compound  symmetry  case  functional  remark  result  lab value
LiRuIn$_{2}$  Fm$\bar{3}$m, #225  -  PET-OMat-S (machine-learned potential)  -  polycrystalline shear modulus in the Voigt-Reuss-Hill approximation 36.87 GPa; Young's modulus E in the Hill approximation 97.35 GPa; elastic stiffness coefficient c$_{11}$ 112.0 GPa; elastic stiffness coefficient c$_{12}$ 79.23 GPa; elastic stiffness coefficient c$_{44}$ 62.88 GPa; isotropic Poisson ratio (VRH) 0.320  -
PtNiSi$_{2}$  Pmn2$_{1}$, #31  -1.5% uniaxial strain along [010]  CHGNet 0.3.0 (machine-learned potential)  -  strain energy E$_{s}$ 0.449 meV/atom; σ$_{uniaxial}$ (tensile > 0) -1.040 GPa  -
bcc tantalum  -  -  rSCAN  -  calculated energy band gap 0.00 eV  band gap = 0 eV (a metal, no gap)
Co$_{3}$GaN  Pm$\bar{3}$m, #221  -  PBEsol  -  electronic density of states near the Fermi level (within about 0.2 eV) 0.676 states/eV per atom; spin polarization near E$_{F}$ -21.24 %; polycrystalline shear modulus in the Voigt-Reuss-Hill approximation 107.5 GPa; Young's modulus E in the Hill approximation 280.9 GPa; elastic stiffness coefficient c$_{11}$ 432.3 GPa; elastic stiffness coefficient c$_{12}$ 146.4 GPa  -
ordered In$_{0.5}$Ga$_{0.5}$Se  -  2D sheet  PBEsol  doubtful  E$_{vac}$ − E$_{VBM}$ 5.84 eV  -
ordered Sr$_{0.5}$Ca$_{0.5}$F$_{2}$  R$\bar{3}$m, #166  -1.5% biaxial strain in the (0001) plane  PBEsol  -  strain energy E$_{s}$ 2.641 meV/atom; average in-plane normal stress (+ tensile, − compressive) -1.955 GPa  -
LiBGeO$_{4}$  I$\bar{4}$, #82  +3% shear strain between [110] and [001]  PBE  -  average distance from each atom to its closest neighbor 1.599 Å; minimum first-shell distance around B 1.478 Å; distance from B to its farthest first-shell neighbor 1.493 Å  -
TmFe2In  Fm-3m  -  PBEsol  -  bulk elastic modulus 90 GPa  -
SnGe$_{2}$Si$_{3}$N$_{8}$  Pm, #6  -  PET-OMat-S (machine-learned potential)  without LO-TO splitting  highest optical phonon frequency at Γ 971 cm⁻¹  -
CsAlH4  I-4m2  -  PBE  -  formation energy -0.19 eV per atom  CsAlH4 (phase not stated): formation enthalpy = -165 kJ/mol (298 K)
SnGeSeTe  R3m, #160  +1% uniaxial strain along [0001]  PBE  -  lowest optical phonon frequency at Γ (imaginary shown as negative) 55.91 cm⁻¹  -
aluminum (Al)  Fm$\bar{3}$m, #225  -1% biaxial strain in the (001) plane  r2SCAN  -  average volume per atom 15.6 Å^3/atom  unstrained Al (Fm-3m): volume = 16.60 Å³/atom (diffraction)
ordered Ge$_{0.5}$Si$_{0.5}$O$_{2}$  Cmmm, #65  +2% uniaxial strain along [100]  PBEsol  -  distance from Si to its farthest first-shell neighbor 1.841 Å; average strain perpendicular to the loading direction -0.230 %  -
Ag$_{2}$CuAl$_{9}$  P4/mmm, #123  -  PET-OMat-S (machine-learned potential)  -  bulk elastic modulus 78 GPa  -
NbHf$_{3}$O$_{8}$  C222, #21  +2.4% uniaxial strain along [100]  PBE  -  electronic density of states near the Fermi level (within about 0.4 eV) 0.327 states/eV per atom  -
CSi$_{13}$  R3, #146  -  PBEsol  -  elastic stiffness coefficient c$_{13}$ 49.01 GPa; elastic stiffness coefficient c$_{33}$ 216.6 GPa; elastic stiffness coefficient c$_{44}$ 61.76 GPa; isotropic Poisson ratio (VRH) 0.230; Vickers hardness predicted by an empirical model 10.31 GPa; longitudinal wave velocity of the polycrystalline aggregate 8.907 km s⁻¹  -
Pb2TiMnO6  Fm-3m  -  HSE06  not the ground state  calculated energy band gap 1.93 eV  -
TiMo$_{3}$Se$_{4}$Te$_{4}$  -  2D sheet  r2SCAN  doubtful  WF 5.48 eV  -
In$_{5}$GaAl$_{2}$N$_{8}$  Cm, #8  -2.4% biaxial strain in the (001) plane  PBEsol  -  average volume per atom 13.2 Å^3/atom  -
Mo$_{2}$Ru$_{2}$CN$_{3}$  P3m1, #156  -  MACE-MPA-0 (machine-learned potential)  -  average volume per atom 10.0 Å^3/atom  -
NiPt  R-3m  +2.4% uniaxial strain along [0001], other dimensions held  PBEsol  -  magnetic moment per atom 0.52 Bohr magnetons per atom  unstrained NiPt (disordered, Fm-3m): saturation moment per atom = 0.25 μB (disordered, vibrating sample magnetometer)
Hf$_{3}$WSi$_{2}$  C2, #5  -  LAK  -  average volume per atom 17.7 Å^3/atom  -
cadmium telluride (CdTe)  I$\bar{4}$m2, #119  on the lattice of HgTe  r2SCAN  doubtful  electronic density of states near the Fermi level (within about 0.2 eV) 0.326 states/eV per atom  -
InGaAs2  P3m1  -  PBEsol  -  lattice constant a 4.139 Å; unit cell dimension c 20.54 Å; mass per unit volume 5.465 g/cm3; average distance from each atom to its closest neighbor 2.510 Å; shortest interatomic distance involving Ga 2.455 Å  -
BiSbSe$_{3}$  R3m, #160  +1% biaxial strain in the (0001) plane  PBE+D3(BJ)  -  strain energy E$_{s}$ 1.441 meV/atom; average in-plane normal stress (+ tensile, − compressive) 0.843 GPa  -
B2 CoGa  Pm$\bar{3}$m, #221  -3.6% uniaxial strain along [110]  RPBE  -  electronic density of states near the Fermi level (within about 0.2 eV) 0.573 states/eV per atom; ⟨v$_{F}$⟩ 3.086 10⁵ m/s; strain energy E$_{s}$ 6.406 meV/atom; σ$_{uniaxial}$ (tensile > 0) -4.854 GPa  -
Sn$_{2}$PbSi$_{5}$  P$\bar{4}$2m, #111  on the lattice of Sn2GeSi5  r2SCAN  -  elastic stiffness coefficient c$_{33}$ 139.1 GPa; elastic stiffness coefficient c$_{44}$ 57.11 GPa; isotropic Poisson ratio (VRH) 0.293; longitudinal wave velocity of the polycrystalline aggregate 5.492 km s⁻¹; S-wave velocity of the polycrystalline material 2.971 km s⁻¹; Debye temperature from elastic constants 343.4 K  -
LaLuTaNbO8  P2  +2% biaxial strain in the (010) plane, other dimensions held  PBEsol  doubtful  electron effective mass m* 2.66 m_e  -
Ga$_{2}$AlN$_{3}$  P3m1, #156  +2.4% uniaxial strain along [0001], other dimensions held  PBEsol  -  static ε$_{r}$ 10.0  -
RbBi2  Fd-3m  -  PBE  doubtful: it includes the strain energy of another functional's geometry  formation energy -0.27 eV per atom  -
Si2N2O  Cmc21  +2% uniaxial strain along [001], other dimensions held  PET-OMat-S (machine-learned potential)  -  strain energy E$_{s}$ 4.944 meV/atom; σ$_{uniaxial}$ (tensile > 0) 6.459 GPa  -
Mn$_{9}$Co$_{2}$ZnO$_{16}$  C2, #5  -  PBE+U  -  formation energy -1.93 eV per atom  -